Simulation summary

Within BEEF-vdW, strontium lanthanum palladium arsenide (SrLaPd$_{2}$As$_{2}$) (C2/m, #12) is found to have a volume of 23.8 Å³/atom. cobalt platinum nitride (Co$_{3}$PtN) (Pm-3m, #221) (biaxially strained by -1% in the (001) plane) was studied in SevenNet-0 (machine-learned potential), where its lowest optical phonon at the zone centre (negative if imaginary) equals 107.1 cm⁻¹. Within HSE, As4KRb3Sr4 (I4mm) is found to have a computed band gap of 1.41 eV. Within r²SCAN, niobium titanium carbide (NbTi$_{5}$C$_{6}$) (P-3m1, #164) is found to have a density of 5.414 g/cm³, a mean distance to the nearest neighbour of 2.171 Å, a lattice constant a of 3.083 Å, a lattice constant c of 15.07 Å and a mean distance from the Nb site to its 6 nearest neighbours of 2.207 Å. Within PET-MAD-S 1.6 (machine-learned potential), hafnium zirconium germanide (HfZrGe$_{2}$) (R-3m, #166) is found to have an elastic constant C44 of 94.98 GPa, a Poisson's ratio (Hill average) of 0.308, a longitudinal speed of sound in a polycrystal of 4.629 km/s, a transverse speed of sound in a polycrystal of 2.439 km/s and an elastic Debye temperature of 299.1 K. Within PET-OMat-S (machine-learned potential), InAuNiSn (P3m1) is found to have a volume of 20.2 Å³/atom. yttrium nitride (Y$_{3}$N$_{2}$) (R-3m, #166) was studied in r²SCAN, where its resistivity times mean free path, ρλ (along c) equals 92.37 10⁻¹⁶ Ω m². silver uranium oxide (Ag$_{2}$UO$_{4}$) (I4/mmm, #139) was studied in HISS+SOC (remark: doubtful), where its hole mass (harmonic mean over directions) equals 0.657 m_e. intermetallic ScV$_{3}$Ru$_{4}$ (P4/mmm, #123) was studied in r²SCAN (remark: doubtful: the cells may be in different spin or electronic states, so their differences needn't come from the stated change), where its formation energy equals -0.38 eV/atom. Rb$_{2}$Cs$_{2}$OBr$_{2}$ (I4/mmm, #139) was studied in GGA-PBEsol, where its bulk modulus equals 14 GPa. Experiment gives unstrained ZnAs (Pbca) a volume of 19.49 Å³/atom (300 K, diffraction). Within r²SCAN, orthorhombic ZnAs (uniaxial [010] strain of -1.6%) is found to have a volume of 19.3 Å³/atom. Measurements on unstrained AgGaS2 (chalcopyrite, I-42d) find a static permittivity of 8.37. chalcopyrite AgGaS$_{2}$ (I-42d, #122) (uniaxial [001] strain of -0.75%) was studied in N12, where its static dielectric constant equals 9.3.